We ran PET-MAD-S 1.6 (machine-learned potential) on Zr3Mo2N5 (space group R-3m, rhombohedral) (at 2 gigapascals) and found that its cell volume per atom is 11.2 A^3/atom.

We ran MACE-MPA-0 (machine-learned potential) on Ba3HfTi2O9 (space group Cmmm, orthorhombic) (uniaxial [100] strain of +2%) and found that its cell volume per atom is 13.8 A^3/atom.

We ran SevenNet-l3i5 (machine-learned potential) on Cd2PbSSe2 (space group I-4m2) and found that its cell volume per atom is 32.0 A^3/atom.

We ran PW91 on YTaO4 (yttrium tantalate) (space group P-4m2, tetragonal) and found that its cell volume per atom is 11.7 A^3/atom. Measurements on YTaO4 (P2/c) find a volume of 12.25 Å³/atom (diffraction).

We ran PBEsol on ordered Hf0.5Ti0.5O2 (space group P-3m1, trigonal) and found that its cell volume per atom is 26.8 A^3/atom.

We ran PBEsol on PtIn2 (space group Fm-3m) and found that its cell volume per atom is 21.6 A^3/atom. In the lab, it shows a volume of 21.48 Å³/atom (diffraction).

When W2CoNi (space group Pmmm, orthorhombic) (under biaxial strain of +0.75% in the (001) plane) is calculated with PBE, the cell volume per atom is 13.4 A^3/atom.

When cesium silver antimony iodide double perovskite is calculated with CHGNet 0.3.0 (machine-learned potential), the cell volume per atom is 44.8 A^3/atom.

When ordered CGe0.5Si2.5 (space group Cm, monoclinic) is calculated with PET-OMat-S (machine-learned potential), the cell volume per atom is 15.5 A^3/atom.

When ordered Cd0.5Zn0.5Te (space group P-4m2, tetragonal) (uniaxial [001] strain of -1.6%) is calculated with MS2, the cell volume per atom is 30.8 A^3/atom.

When Sr2ZnN2 (space group I4/mmm, tetragonal) is calculated with PET-MAD-S 1.6 (machine-learned potential), the cell volume per atom is 18.9 A^3/atom. Experiment gives it a volume of 19.24 Å³/atom (diffraction).

We ran PBE on AlIn3Sb2Bi2 (space group Fmm2, orthorhombic) (uniaxial [010] strain of +1%) and found that its cell volume per atom is 29.7 A^3/atom.

We ran PBEsol on GeSi2O6 (space group C222, orthorhombic) (uniaxial [001] strain of +1.6%) and found that its cell volume per atom is 14.9 A^3/atom.

We ran SevenNet-0 (machine-learned potential) on InS (space group Fm-3m) (at 1 GPa) and found that its cell volume per atom is 23.2 A^3/atom. Experiment gives InS (Pnnm) at ambient pressure a volume of 23.29 Å³/atom (diffraction).

We ran MACE-MPA-0 (machine-learned potential) on Hf2Ta3Nb2C7 (space group I4mm) (-1% biaxial strain in the (001) plane) and found that its cell volume per atom is 11.4 A^3/atom.

We ran PBEsol on Pb4SSe2Te (space group Pmm2, orthorhombic) and found that its cell volume per atom is 29.1 A^3/atom.